Relaxed structures from a DFT study of Pt on Pb's site in Pb2ZrTiO6 (R3m)

They can include metastable forms and reference structures, such as a clean host or a free molecule. Learned potentials proposed many of the starting structures, and made any amorphous part.

A periodic cell (O36Pb11PtTi6Zr6, charge +2), relaxed in r2SCAN with forces of up to 0.21 eV/Å left:
60
Lattice="5.7339 -6.621 -4.7477 -2.867 8.2762 -4.7477 5.7339 6.621 4.7477" pbc="T T T"
O 4.168 2.467 -7.616
Ti 2.812 1.685 -6.214
O 5.708 -1.593 -5.402
O 4.401 0.882 -5.385
O 1.462 5.755 -5.433
O 4.303 5.778 -5.304
O 7.144 5.758 -5.321
O 2.871 3.229 -5.174
Pb 5.626 3.278 -4.86
Zr 2.911 4.987 -3.979
Pt -1.382 7.416 -3.996
Zr 5.664 0.054 -3.888
Zr 8.511 4.907 -3.897
O 7.145 -0.951 -2.886
O 4.152 -0.887 -2.919
O 0.182 1.823 -2.888
O 5.762 1.759 -2.872
O 1.154 4.393 -2.933
O 2.587 6.729 -2.895
O 4.222 8.929 -2.926
O 4.299 4.086 -2.813
O 7.055 4.084 -2.824
O 8.637 6.668 -2.798
O 1.499 9.131 -2.824
Pb 5.949 -3.129 -2.589
O 7.095 8.952 -2.636
Pb 2.73 1.668 -2.455
Pb 8.439 1.769 -2.462
Pb 5.772 6.792 -2.458
Pb 0.408 6.443 -2.294
Ti 2.974 -1.771 -1.703
Ti 2.933 8.382 -1.574
Ti 8.669 -1.593 -1.477
Ti -0.062 3.232 -1.523
Ti 5.678 3.355 -1.493
O 8.499 0.003 -0.558
O 7.155 2.474 -0.565
O 1.499 2.64 -0.619
O 1.454 7.394 -0.598
O 4.331 7.456 -0.599
O 2.903 9.924 -0.565
O 2.83 -0.041 -0.547
O 4.328 2.428 -0.536
O 10.057 2.507 -0.493
O 5.725 4.925 -0.477
O 7.264 7.288 -0.504
O 4.363 12.405 -0.468
Pb 8.439 5.001 -0.213
Pb 5.766 0.139 -0.122
Pb 2.851 5.012 -0.066
Pb 5.669 10.047 -0.085
Zr 8.73 1.598 0.846
Zr 2.898 1.714 0.85
Zr 5.702 6.654 0.905
O 8.479 3.342 1.912
O 2.797 3.41 1.891
O 4.182 5.726 1.888
O 7.17 5.674 1.895
O 4.245 10.565 1.893
Pb 5.714 3.501 2.206

A periodic cell (O36Pb11PtTi6Zr6, charge +4, atomic moments summing to 1.8 μB), relaxed in r2SCAN with forces of up to 0.24 eV/Å left:
60
Lattice="5.7339 -6.621 -4.7477 -2.867 8.2762 -4.7477 5.7339 6.621 4.7477" pbc="T T T"
O 4.005 2.417 -7.793
Ti 2.721 1.695 -6.181
O 4.525 0.924 -5.557
O 5.552 -1.614 -5.353
O 1.529 5.931 -5.42
O 4.373 5.638 -5.31
O 7.176 5.839 -5.281
O 2.74 3.193 -5.102
Pb 5.677 3.328 -4.916
Pb 0.003 3.415 -4.837
Pt -1.625 7.463 -4.167
Zr 5.744 0.039 -3.857
Zr 8.483 4.79 -3.933
Zr 2.929 5.053 -3.926
O 4.099 -0.753 -2.944
O 5.835 1.759 -2.868
O 0.308 1.928 -2.938
O 1.075 4.716 -2.911
O 8.622 6.675 -2.874
O 3.124 6.756 -2.862
O 4.03 9.275 -2.901
O 7.095 -1.046 -2.83
O 6.914 4.213 -2.841
O 1.149 8.613 -2.829
O 4.151 3.946 -2.731
O 7.031 8.915 -2.572
Pb 5.937 -3.129 -2.546
Pb 8.534 1.664 -2.451
Pb 2.858 1.792 -2.549
Pb 5.751 6.602 -2.479
Pb 0.32 6.628 -2.224
Ti 3.014 -1.725 -1.765
Ti 3.025 8.306 -1.554
Ti 8.712 -1.623 -1.466
Ti -0.078 3.271 -1.48
Ti 5.731 3.33 -1.476
O 2.598 -0.049 -0.593
O 7.221 2.591 -0.567
O 1.55 2.708 -0.606
O 2.639 9.876 -0.568
O 8.386 -0.028 -0.48
O 4.424 2.292 -0.457
O 10.108 2.403 -0.499
O 5.587 4.952 -0.488
O 1.603 7.203 -0.546
O 7.346 7.212 -0.457
O 4.442 7.649 -0.549
O 4.321 12.431 -0.459
Pb 8.555 4.967 -0.256
Pb 5.842 0.057 -0.147
Pb 2.922 5.022 -0.116
Zr 2.895 1.757 0.774
Zr 8.712 1.581 0.867
Zr 5.752 6.672 0.954
O 2.947 3.331 1.947
O 8.618 3.367 1.912
O 7.128 5.577 1.896
O 4.13 5.871 1.918
O 4.183 10.518 1.924
Pb 5.818 3.448 2.132

A periodic cell (O36Pb11PtTi6Zr6), relaxed in r2SCAN with forces of up to 0.24 eV/Å left:
60
Lattice="5.7339 -6.621 -4.7477 -2.867 8.2762 -4.7477 5.7339 6.621 4.7477" pbc="T T T"
O 4.07 2.52 -7.66
Ti 2.834 1.695 -6.222
O 5.804 -1.674 -5.277
O 4.346 0.867 -5.34
O 2.899 3.298 -5.279
O 7.073 5.684 -5.303
O 1.361 5.822 -5.255
O 4.279 5.776 -5.339
Pb 5.723 3.317 -4.834
Pb 0.007 3.353 -4.805
Pt -1.661 7.562 -4.198
Zr 5.681 0.023 -3.921
Zr 8.567 4.944 -3.906
Zr 2.924 4.991 -3.91
O 4.182 -0.883 -2.868
O 7.187 -0.924 -2.871
O 4.409 4.031 -2.883
O 1.408 4.103 -2.88
O 8.495 6.739 -2.865
O 4.177 9.064 -2.926
O 5.845 1.719 -2.841
O 7.148 4.032 -2.837
O 2.902 6.704 -2.834
O 1.433 8.992 -2.827
Pb 5.961 -3.244 -2.56
O 7.037 8.998 -2.598
Pb 8.368 1.71 -2.482
Pb 2.641 1.755 -2.517
Pb 5.771 6.808 -2.475
Pb 0.306 6.495 -2.444
Ti 2.979 -1.713 -1.659
Ti 8.651 -1.622 -1.487
Ti -0.056 3.276 -1.485
Ti 5.681 3.33 -1.498
Ti 2.902 8.325 -1.514
O 2.701 0.026 -0.658
O 1.493 2.606 -0.585
O 5.757 4.95 -0.554
O 4.398 7.536 -0.584
O 2.92 9.946 -0.561
O 4.218 12.486 -0.601
O 8.477 -0.02 -0.53
O 4.327 2.456 -0.516
O 7.154 2.48 -0.549
O 10.038 2.527 -0.51
O 7.265 7.339 -0.474
O 1.545 7.446 -0.478
Pb 8.411 5.04 -0.173
Pb 5.855 0.09 -0.074
Pb 2.725 4.93 -0.077
Zr 2.888 1.643 0.823
Zr 8.716 1.633 0.862
Zr 5.659 6.63 0.898
O 7.182 5.646 1.802
O 2.73 3.359 1.874
O 8.51 3.369 1.939
O 4.191 5.672 1.901
O 5.836 8.39 1.888
O 4.404 10.748 1.878
Pb 5.797 3.452 2.217

A periodic cell (O36Pb11PtTi6Zr6, charge +1, atomic moments summing to 0.9 μB), relaxed in r2SCAN with forces of up to 0.16 eV/Å left:
60
Lattice="5.7339 -6.621 -4.7477 -2.867 8.2762 -4.7477 5.7339 6.621 4.7477" pbc="T T T"
O 4.118 2.486 -7.626
Ti 2.829 1.693 -6.208
O 5.746 -1.618 -5.368
O 4.321 0.902 -5.295
O 2.855 3.288 -5.255
O 7.117 5.741 -5.308
O 1.414 5.807 -5.33
O 4.299 5.765 -5.328
Pb 5.685 3.283 -4.841
Pb -0.014 3.396 -4.812
Pt -1.542 7.488 -4.103
Zr 5.681 0.036 -3.918
Zr 8.538 4.921 -3.899
Zr 2.931 4.984 -3.937
O 7.165 -0.961 -2.887
O 4.174 -0.882 -2.887
O 5.839 1.726 -2.856
O 0.147 1.796 -2.871
O 4.355 4.015 -2.86
O 1.29 4.249 -2.902
O 4.186 9.016 -2.923
O 7.097 4.063 -2.824
O 2.777 6.697 -2.849
O 8.566 6.696 -2.815
O 1.454 9.025 -2.838
Pb 5.948 -3.186 -2.557
O 7.055 8.964 -2.632
Pb 2.693 1.697 -2.474
Pb 8.418 1.754 -2.465
Pb 5.785 6.815 -2.469
Pb 0.411 6.464 -2.4
Ti 2.983 -1.741 -1.681
Ti 2.924 8.359 -1.554
Ti 8.657 -1.604 -1.481
Ti -0.054 3.26 -1.503
Ti 5.684 3.339 -1.494
O 2.743 -0.005 -0.609
O 7.155 2.478 -0.554
O 1.492 2.626 -0.592
O 1.481 7.404 -0.565
O 4.357 7.509 -0.585
O 2.871 9.93 -0.563
O 8.475 -0.007 -0.544
O 4.331 2.417 -0.532
O 10.045 2.517 -0.507
O 5.721 4.931 -0.514
O 7.241 7.311 -0.5
O 4.282 12.441 -0.543
Pb 8.433 5.044 -0.19
Pb 5.813 0.128 -0.11
Pb 2.792 4.974 -0.067
Zr 2.895 1.68 0.842
Zr 8.721 1.624 0.854
Zr 5.678 6.65 0.896
O 7.178 5.661 1.838
O 2.788 3.378 1.886
O 8.513 3.358 1.93
O 4.185 5.706 1.894
O 4.319 10.642 1.874
Pb 5.754 3.502 2.224

A periodic cell (O36Pb11PtTi6Zr6, charge +3, atomic moments summing to 0.9 μB), relaxed in r2SCAN with forces of up to 0.18 eV/Å left:
60
Lattice="5.7339 -6.621 -4.7477 -2.867 8.2762 -4.7477 5.7339 6.621 4.7477" pbc="T T T"
O 4.031 2.487 -7.714
Ti 2.758 1.735 -6.22
O 4.506 0.897 -5.507
O 1.522 5.909 -5.408
O 5.556 -1.626 -5.347
O 4.37 5.642 -5.312
O 7.166 5.836 -5.289
O 2.752 3.207 -5.112
Pb 5.676 3.334 -4.901
Pb 0.01 3.435 -4.842
Pt -1.578 7.434 -4.124
Zr 8.506 4.809 -3.953
Zr 5.729 0.028 -3.855
Zr 2.928 5.061 -3.924
O 4.106 -0.776 -2.921
O 5.829 1.75 -2.864
O 0.3 1.921 -2.936
O 6.928 4.202 -2.856
O 1.081 4.71 -2.903
O 8.62 6.682 -2.87
O 3.13 6.752 -2.862
O 4.036 9.267 -2.903
O 7.112 -1.037 -2.841
O 1.202 8.631 -2.84
O 4.158 3.943 -2.744
Pb 5.94 -3.144 -2.557
O 7.013 8.926 -2.572
Pb 8.524 1.69 -2.458
Pb 2.863 1.785 -2.529
Pb 5.778 6.608 -2.47
Pb 0.286 6.643 -2.235
Ti 2.99 -1.756 -1.738
Ti 3.018 8.306 -1.565
Ti 8.705 -1.616 -1.478
Ti -0.074 3.272 -1.484
Ti 5.716 3.324 -1.473
O 2.613 -0.073 -0.571
O 7.212 2.581 -0.574
O 1.55 2.707 -0.624
O 1.587 7.198 -0.563
O 4.433 7.636 -0.555
O 2.642 9.87 -0.566
O 8.386 -0.026 -0.491
O 4.403 2.297 -0.459
O 10.103 2.399 -0.509
O 5.599 4.956 -0.501
O 7.349 7.23 -0.482
O 4.333 12.356 -0.508
Pb 8.551 5.006 -0.244
Pb 5.807 0.084 -0.135
Pb 2.913 5.014 -0.111
Zr 2.836 1.722 0.819
Zr 8.71 1.579 0.856
Zr 5.76 6.685 0.936
O 2.922 3.34 1.937
O 8.603 3.362 1.9
O 7.141 5.595 1.881
O 4.143 5.864 1.911
O 4.183 10.517 1.918
Pb 5.827 3.466 2.154

A periodic cell (O36Pb11PtTi6Zr6, charge +2), relaxed in r2SCAN with forces of up to 0.25 eV/Å left:
60
Lattice="5.7339 -6.621 -4.7477 -2.867 8.2762 -4.7477 5.7339 6.621 4.7477" pbc="T T T"
O 4.27 2.406 -7.621
Ti 2.849 1.639 -6.251
O 5.535 -1.656 -5.352
O 2.943 3.342 -5.358
O 4.33 0.913 -5.292
O 1.384 5.798 -5.25
O 4.14 5.978 -5.309
O 7.119 5.956 -5.289
Pb 5.509 3.219 -4.829
Pb 3.179 7.973 -4.63
Zr 5.804 -0.079 -4.038
Zr 2.796 4.809 -3.852
Zr 8.496 5.017 -3.914
O 7.224 -1.057 -3.011
O 1.604 8.961 -2.998
O 4.385 4.061 -2.889
O 7.048 4.103 -2.853
O 2.973 6.669 -2.889
O 4.233 8.99 -2.947
O 7.24 8.988 -2.906
O 4.251 -0.847 -2.811
O 5.795 1.679 -2.801
O 1.242 4.165 -2.799
O 8.693 6.694 -2.808
Pb -0.159 6.589 -2.602
Pb 5.708 -3.228 -2.453
Pb 8.652 1.83 -2.505
Pb 5.687 6.746 -2.449
Ti 8.622 -1.601 -1.623
Pt 4.375 0.807 -1.632
Ti 2.792 -1.773 -1.507
Ti 0.086 3.263 -1.494
Ti 5.804 3.46 -1.519
Ti 2.822 8.322 -1.496
O 2.85 -0.013 -0.574
O 8.232 0.053 -0.614
O 10.048 2.346 -0.59
O 1.464 7.404 -0.588
O 7.19 7.415 -0.551
O 4.306 7.531 -0.567
O 2.801 9.974 -0.641
O 4.37 2.505 -0.529
O 7.229 2.706 -0.514
O 5.622 5.02 -0.541
O 4.301 12.391 -0.515
O 1.365 2.594 -0.374
Pb 2.955 5.018 -0.156
Pb 0.032 0.108 -0.058
Pb 8.544 5.031 -0.108
Pb 5.585 9.955 -0.018
Zr 2.861 1.664 0.845
Zr 8.638 1.726 0.821
Zr 5.806 6.694 0.926
O 4.243 10.645 1.821
O 8.701 3.403 1.918
O 7.19 5.613 1.881
O 4.163 5.838 1.902
O 5.698 8.41 1.914
O 3.003 3.349 1.983
Pb 5.603 3.328 2.203

A periodic cell (O36Pb11PtTi6Zr6, charge +4), relaxed in r2SCAN with forces of up to 0.18 eV/Å left:
60
Lattice="5.7339 -6.621 -4.7477 -2.867 8.2762 -4.7477 5.7339 6.621 4.7477" pbc="T T T"
O 3.087 0.06 -7.607
O 4.154 2.581 -7.604
Ti 2.798 1.703 -6.247
O 4.406 1.004 -5.383
O 2.691 3.413 -5.445
O 5.658 -1.678 -5.276
O 7.238 5.909 -5.268
O 1.475 6.105 -5.317
O 4.404 5.735 -5.243
Pb 5.766 3.193 -4.932
Zr 2.87 5.117 -4.167
Zr 8.576 4.92 -3.871
Zr 5.568 0.066 -3.841
O 3.184 -3.138 -2.869
O 6.003 1.825 -2.921
O 4.28 3.934 -2.937
O 7.125 -0.821 -2.799
O 3.815 -0.082 -2.769
O 6.981 4.274 -2.772
O 2.971 6.633 -2.755
O 1.477 8.967 -2.841
O 7.183 8.959 -2.849
Pb 5.667 -3.457 -2.662
Pb 8.406 1.419 -2.66
O 0.674 1.666 -2.667
O 2.879 3.477 -2.732
O 4.252 9.193 -2.703
Pb 5.671 6.622 -2.471
Pb -0.19 6.664 -2.477
Pt 2.662 1.624 -1.887
Ti 2.769 -1.676 -1.599
Ti 8.629 -1.621 -1.502
Ti -0.158 3.287 -1.466
Ti 5.796 3.314 -1.512
Ti 2.804 8.204 -1.524
O 4.28 2.124 -0.756
O 2.458 0.09 -0.614
O 1.624 2.748 -0.599
O 7.245 7.279 -0.582
O 4.391 12.311 -0.576
O 8.46 0.025 -0.522
O 10.137 2.381 -0.502
O 5.525 4.922 -0.541
O 1.473 7.438 -0.475
O 2.821 9.919 -0.484
O 7.104 2.599 -0.428
O 4.371 7.616 -0.427
Pb 5.445 9.851 -0.444
Pb 5.696 0.07 -0.183
Pb 8.413 5.046 -0.163
Pb 2.775 5.051 -0.098
Zr 8.563 1.635 0.848
Zr 5.765 6.669 0.907
Zr 2.862 1.687 0.982
O 7.086 5.402 1.799
O 4.559 10.596 1.829
O 2.989 3.479 1.885
O 4.177 5.949 1.976
Pb 5.667 3.348 2.243
Pb 5.661 6.523 4.648

A periodic cell (O36Pb11PtTi6Zr6), relaxed in r2SCAN with forces of up to 0.30 eV/Å left:
60
Lattice="5.7339 -6.621 -4.7477 -2.867 8.2762 -4.7477 5.7339 6.621 4.7477" pbc="T T T"
O 4.306 2.409 -7.602
Ti 2.828 1.624 -6.245
O 4.318 0.841 -5.353
O 5.577 -1.636 -5.309
O 2.95 3.329 -5.324
O 4.355 5.769 -5.315
O 7.2 5.804 -5.348
O 1.473 5.856 -5.299
Pb 2.903 -1.604 -4.851
Pb 5.505 3.357 -4.889
Pb 3.082 8.106 -4.761
Zr 5.809 -0.019 -3.983
Zr 8.522 4.999 -3.902
Zr 2.78 4.877 -3.841
O 7.217 -0.909 -2.857
O 4.14 -0.798 -2.921
O 5.627 1.796 -2.919
O 4.449 4.219 -2.913
O 8.666 6.726 -2.861
O 1.569 9.024 -2.927
O 7.327 9.112 -2.875
O 3.004 -3.214 -2.847
O 1.268 4.128 -2.797
O 7.113 4.065 -2.802
O 2.978 6.655 -2.823
O 4.313 9.024 -2.78
Pb 5.732 -3.349 -2.456
Pb 8.741 1.823 -2.494
Pb 5.508 6.616 -2.478
Pb -0.131 6.685 -2.526
Pt 4.101 0.944 -1.84
Ti 2.809 -1.764 -1.532
Ti 8.595 -1.62 -1.533
Ti 0.065 3.295 -1.485
Ti 5.79 3.393 -1.539
Ti 2.836 8.32 -1.52
O 2.748 0.003 -0.633
O 9.965 2.486 -0.583
O 4.213 2.588 -0.639
O 1.435 7.425 -0.583
O 2.884 9.915 -0.552
O 8.616 -0.025 -0.527
O 7.098 2.495 -0.506
O 5.645 4.972 -0.545
O 7.204 7.426 -0.524
O 4.293 7.452 -0.521
O 4.37 12.344 -0.506
O 1.265 2.534 -0.35
Pb 0.011 0.114 -0.06
Pb 2.984 5.006 -0.088
Pb 5.557 9.915 -0.043
Zr 2.872 1.662 0.811
Zr 8.607 1.669 0.863
Zr 5.808 6.663 0.91
O 4.28 10.648 1.846
O 2.976 3.382 1.868
O 7.158 5.551 1.892
O 4.232 5.729 1.86
O 5.632 8.37 1.945
Pb 5.59 3.394 2.212

A periodic cell (O36Pb11PtTi6Zr6, charge +1, atomic moments summing to 0.9 μB), relaxed in r2SCAN with forces of up to 0.19 eV/Å left:
60
Lattice="5.7339 -6.621 -4.7477 -2.867 8.2762 -4.7477 5.7339 6.621 4.7477" pbc="T T T"
O 4.239 2.448 -7.625
Ti 2.839 1.638 -6.249
O 5.553 -1.635 -5.35
O 4.349 0.91 -5.336
O 2.916 3.331 -5.338
O 4.288 5.827 -5.309
O 1.461 5.86 -5.292
O 7.187 5.893 -5.337
Pb 5.504 3.281 -4.846
Pb 3.128 8.023 -4.699
Zr 5.801 -0.053 -4.018
Zr 8.515 4.999 -3.907
Zr 2.797 4.845 -3.849
O 7.183 -1.014 -2.923
O 4.171 -0.804 -2.886
O 5.72 1.735 -2.858
O 4.393 4.11 -2.886
O 2.98 6.68 -2.879
O 1.541 9.005 -2.903
O 4.239 9.021 -2.899
O 7.241 9 -2.88
O 7.061 4.105 -2.842
O 1.243 4.165 -2.816
O 8.709 6.706 -2.837
Pb -0.158 6.603 -2.568
Pb 5.746 -3.27 -2.456
Pb 8.699 1.799 -2.485
Pb 5.625 6.72 -2.452
Pt 4.228 0.888 -1.745
Ti 8.605 -1.621 -1.56
Ti 2.806 -1.772 -1.518
Ti 0.079 3.276 -1.494
Ti 5.795 3.438 -1.53
Ti 2.82 8.32 -1.51
O 2.792 0.003 -0.602
O 8.422 0.008 -0.572
O 10.031 2.398 -0.578
O 4.31 2.537 -0.56
O 1.488 7.397 -0.557
O 4.332 7.523 -0.566
O 2.85 9.955 -0.603
O 7.185 2.619 -0.523
O 5.639 5.001 -0.545
O 7.213 7.391 -0.537
O 4.362 12.364 -0.491
O 1.34 2.598 -0.374
Pb 0.013 0.102 -0.053
Pb 2.952 4.986 -0.095
Pb 8.557 5.025 -0.097
Pb 5.577 9.921 -0.026
Zr 2.866 1.656 0.839
Zr 8.621 1.701 0.838
Zr 5.792 6.67 0.925
O 4.255 10.635 1.841
O 3.006 3.381 1.907
O 8.722 3.402 1.916
O 7.161 5.57 1.89
O 4.163 5.821 1.863
O 5.681 8.393 1.925
Pb 5.594 3.326 2.214

A periodic cell (O36Pb11PtTi6Zr6, charge +3, atomic moments summing to 0.9 μB), relaxed in r2SCAN with forces of up to 0.14 eV/Å left:
60
Lattice="5.7339 -6.621 -4.7477 -2.867 8.2762 -4.7477 5.7339 6.621 4.7477" pbc="T T T"
O 4.264 2.415 -7.64
Ti 2.864 1.641 -6.247
O 2.867 3.358 -5.383
O 5.466 -1.681 -5.341
O 4.358 0.962 -5.283
O 4.239 5.855 -5.272
O 7.194 6.046 -5.287
O 1.512 6.093 -5.172
Pb 5.543 3.294 -4.877
Pb 3.097 7.826 -4.612
Zr 5.81 -0.109 -4.071
Zr 8.522 5.023 -3.912
Zr 2.818 4.755 -3.825
O 1.538 8.786 -3.071
O 7.198 -1.105 -2.998
O 4.208 -0.798 -2.865
O 4.362 3.952 -2.872
O 7.01 4.138 -2.886
O 7.198 8.924 -2.931
O 4.166 9.006 -2.95
O 1.2 4.185 -2.81
O 3.075 6.582 -2.804
O 8.713 6.659 -2.754
O 3.041 -3.27 -2.737
O 5.791 1.64 -2.735
Pb -0.095 6.675 -2.654
Pb 5.781 -3.249 -2.494
Pb 8.663 1.82 -2.503
Pb 5.731 6.765 -2.48
Pt 4.337 0.863 -1.687
Ti 2.808 -1.802 -1.571
Ti 8.605 -1.613 -1.603
Ti 0.084 3.259 -1.491
Ti 5.818 3.491 -1.505
Ti 2.851 8.339 -1.507
O 2.859 0.101 -0.704
O 2.735 9.988 -0.674
O 8.133 0.028 -0.597
O 10.058 2.276 -0.577
O 1.499 7.356 -0.591
O 4.409 2.504 -0.491
O 7.27 2.766 -0.518
O 5.604 5.045 -0.547
O 7.223 7.394 -0.523
O 4.321 7.584 -0.529
O 4.404 12.381 -0.455
O 1.375 2.639 -0.349
Pb 8.604 5.087 -0.214
Pb 3.002 5.166 -0.221
Pb -0.006 0.112 -0.062
Pb 5.583 9.905 -0.008
Zr 8.591 1.711 0.819
Zr 2.86 1.731 0.851
Zr 5.833 6.687 0.938
O 4.189 10.549 1.832
O 7.174 5.562 1.93
O 4.151 5.824 1.876
O 5.739 8.388 1.94
O 3.017 3.288 2.101
Pb 5.614 3.404 2.206

A periodic cell (O78Pb25PtTi13Zr13, charge +2), relaxed in r2SCAN:
130
Lattice="11.4679 -3.3105 4.7477 8.6009 1.6552 -9.4954 2.867 8.2762 9.4954" pbc="T T T"
O 9.979 2.426 -7.58
Ti 8.599 1.693 -6.188
O 12.877 0.808 -5.377
O 15.735 0.801 -5.356
O 7.264 0.703 -5.268
O 10.052 0.859 -5.265
O 8.666 3.312 -5.263
Pb 11.432 3.3 -4.81
Zr 17.365 -0.051 -3.864
Zr 8.588 4.973 -3.885
Zr 11.457 0.032 -3.846
O 12.96 -0.925 -2.867
O 15.675 -0.774 -2.902
O 5.845 1.774 -2.867
O 11.488 1.776 -2.868
O 17.219 1.757 -2.915
O 10.126 4.137 -2.864
O 12.808 4.122 -2.894
O 7.043 4.203 -2.853
O 18.635 -0.908 -2.641
Pb 14.479 1.632 -2.501
Pb 11.342 6.57 -2.499
Pb 8.587 1.688 -2.446
Ti 14.338 -1.616 -1.523
Ti 5.726 3.326 -1.524
Ti 11.49 3.311 -1.519
Ti 17.206 3.316 -1.536
O 8.616 0.046 -0.623
O 14.334 0.019 -0.573
O 4.322 2.445 -0.591
O 15.826 2.406 -0.599
O 10.069 2.491 -0.568
O 18.672 2.495 -0.614
O 7.191 2.558 -0.56
O 12.939 2.551 -0.559
O 17.181 4.948 -0.557
O 11.506 4.997 -0.603
O 10.049 7.409 -0.613
O 2.892 -0.039 -0.508
O 13.018 7.434 -0.47
Pb 5.649 0.02 -0.091
Pb 17.143 0.042 -0.092
Pb 8.486 4.967 -0.07
Pb 14.225 5.024 -0.101
Pb 11.444 0.043 -0.046
Zr 8.59 1.661 0.85
Zr 14.329 1.71 0.841
Pt 13.017 9.049 0.768
Zr 2.902 1.749 0.864
Zr 11.383 6.557 0.857
O 7.101 0.689 1.845
O 10.134 0.793 1.843
O 20.147 3.45 1.829
O 15.51 6.032 1.789
O 11.513 -1.514 1.883
O 15.801 0.705 1.856
O 12.848 0.801 1.867
O 4.41 0.858 1.859
O 2.915 3.448 1.889
O 8.671 3.389 1.89
O 14.503 3.465 1.855
O 7.164 5.648 1.855
O 12.868 5.59 1.853
O 18.641 5.722 1.928
O 9.876 5.789 1.879
O 11.546 8.33 1.942
Pb 14.277 -1.446 2.245
Pb 8.702 -1.666 2.326
Pb 11.281 3.301 2.264
Pb 17.263 3.286 2.298
Pb 5.701 3.477 2.271
Pb 8.577 8.374 2.29
Pb 14.804 8.058 2.441
Ti 5.827 0.1 3.202
Ti 14.287 4.892 3.194
Ti 11.485 0.013 3.261
Ti 8.56 5.002 3.257
Ti 20.108 4.982 3.259
O 15.806 4.236 4.132
O 14.267 6.694 4.068
O 10.015 -0.788 4.159
O 12.977 -0.696 4.171
O 5.744 1.647 4.199
O 11.429 1.683 4.162
O 17.142 1.672 4.162
O 7.171 4.123 4.18
O 12.969 4.12 4.225
O 18.689 4.062 4.166
O 4.335 4.218 4.164
O 10.039 4.198 4.182
O 8.5 6.638 4.173
O 19.98 6.604 4.221
Pb 5.683 6.69 4.598
Pb 11.486 6.753 4.63
Pb 8.635 1.64 4.694
Pb 14.29 1.718 4.693
Pb 17.365 6.704 4.689
Zr 5.737 3.299 5.61
Zr 11.463 3.366 5.609
Zr 17.179 3.378 5.589
Zr 8.619 8.32 5.609
O 7.247 2.412 6.628
O 9.955 2.434 6.609
O 12.939 2.388 6.617
O 15.662 2.517 6.623
O 5.777 5.062 6.627
O 17.349 5.082 6.637
O 4.372 7.34 6.618
O 10.067 7.328 6.634
O 12.796 7.4 6.588
O 7.044 7.478 6.588
O 11.482 5.048 6.696
Pb 11.461 0.136 7.035
Pb 8.703 5.011 6.957
Pb 14.31 5.044 7.079
Ti 5.851 6.572 7.804
Ti 14.33 1.699 7.996
Ti 11.489 6.644 7.987
O 7.272 5.841 8.792
O 12.916 0.849 8.924
O 14.266 3.35 8.938
O 15.846 5.737 8.939
O 12.963 5.88 8.927
O 18.722 5.906 8.902
O 10.085 5.819 8.992
Pb 11.556 3.312 9.434
Zr 8.678 4.913 10.255
Zr 14.361 4.989 10.427
O 8.344 6.718 11.32
O 12.755 4.186 11.369
